DFT results

At the vdW-DF-cx level, an In-for-Ta substitution ($\mathrm{In_{Ta}}$) in ordered Ta$_{0.5}$Nb$_{0.5}$S$_{0.5}$Se$_{1.5}$ [P3m1] (sublattice concentration 1/4) (remark: doubtful: it includes the strain energy of another functional's geometry) shows a substitution energy E$_{sub}$ of 3.07 eV.

At the DFT (PBEsol) level, a neutral Si-on-Ni antisite defect ($\mathrm{Si_{Ni}}$) in PdNiSi$_2$ [Pmn2$_1$] (supercell size: 32 atoms) shows a density of electronic states g(E) within roughly 0.4 eV on either side of the Fermi level of 0.347 states/eV per atom.

According to HSE06@PBE, Si$_6$ON$_7$ [P1] (middle impurity pair) has a calculated largest energy gap near the Fermi level of 2.756 eV and a calculated E$_{LUMO}$ − E$_{HOMO}$ of 2.756 eV.

In the lab, MnS (Fm-3m) shows a volume of 17.82 Å³/atom (diffraction). At the SevenNet-l3i5 (machine-learned potential) level, alpha-MnS [Fm$\bar{3}$m] (remark: not the ground state) shows a cell volume per atom of 16.8 Å^3/atom.

According to DFT (PBE), the (10$\bar{1}$0) surface of AgNiSn$_2$ [P$\bar{3}$m1] (14.3 Å thin film) has a mean nearest-neighbor separation of 2.626 Å, a height difference between the highest and lowest nuclei in the film of 12.95 Å and a shortest nearest-neighbor distance of 2.564 Å.

At the HSE03 level, the (11$\bar{2}$0) surface of ordered Hg$_{0.5}$Zn$_{0.5}$Se$_{0.5}$Te$_{0.5}$ [P3m1] (12.9 Å thin film) shows an E$_{vac}$ − E$_{VBM}$ of 5.70 eV.

According to hybrid DFT (HSE06), a two-dimensional (2D) nanosheet of WSe$_2$ has an E$_{vac}$ − E$_{VBM}$ of 5.52 eV.

At the revPBE level, a Sb-for-Te substitution ($\mathrm{Sb_{Te}}$) in K$_2$MnTe$_2$ [Ibam] (25% Sb substitution) shows a cell spin magnetic moment of 9 μ_B and a largest local spin magnetic moment μ$_{spin}$ of 4.369 μ_B.

At the WC level, the (100) surface of MgHg2Te3 [I-4m2] (6.9 Å film) shows a calculated lowest direct band-gap energy E$_{dir}$ of 1.072 eV.

At the SCAN level, PtPdNi2SiGe3 [Pm] (remark: doubtful: it includes the strain energy of another functional's geometry) shows a formation energy of -0.50 eV atom⁻¹.

According to WC, Sc substituting for Hf in HfMo2 [Fd-3m] (25% Sc) has a density of electronic states g(E) within roughly 0.4 eV on either side of the Fermi level of 0.692 states/eV per atom.

At the DFT (r2SCAN) level, the (101) surface of BaMn$_2$P$_2$ [I4/mmm] (10.8 Å thin film) (remark: doubtful) shows a work function φ of 3.80 eV.

At the PET-OMAD-S (machine-learned potential) level, a neutral missing Ca atom ($\mathrm{v_{Ca}}$) in CaCuO$_2$ [P4/mmm] (32-atom host supercell, chemical potentials taken from the elemental phases) shows an E$_{form}$ of 6.91 eV.

According to SevenNet-l3i5 (machine-learned potential), Rb2O6IBr [R3m] has a K$_0$ of 17 GPa.

According to PBEsol+D3(BJ), CdZnSe2 [R3m] has a cell volume per atom of 24.9 Å^3/atom.

According to DFT (PBEsol), ordered In$_{0.5}$GaAl$_{0.5}$O$_3$ [R3] (remark: doubtful) has a direction-averaged hole mass m$_h$ (harmonic mean) of 1.601 m₀.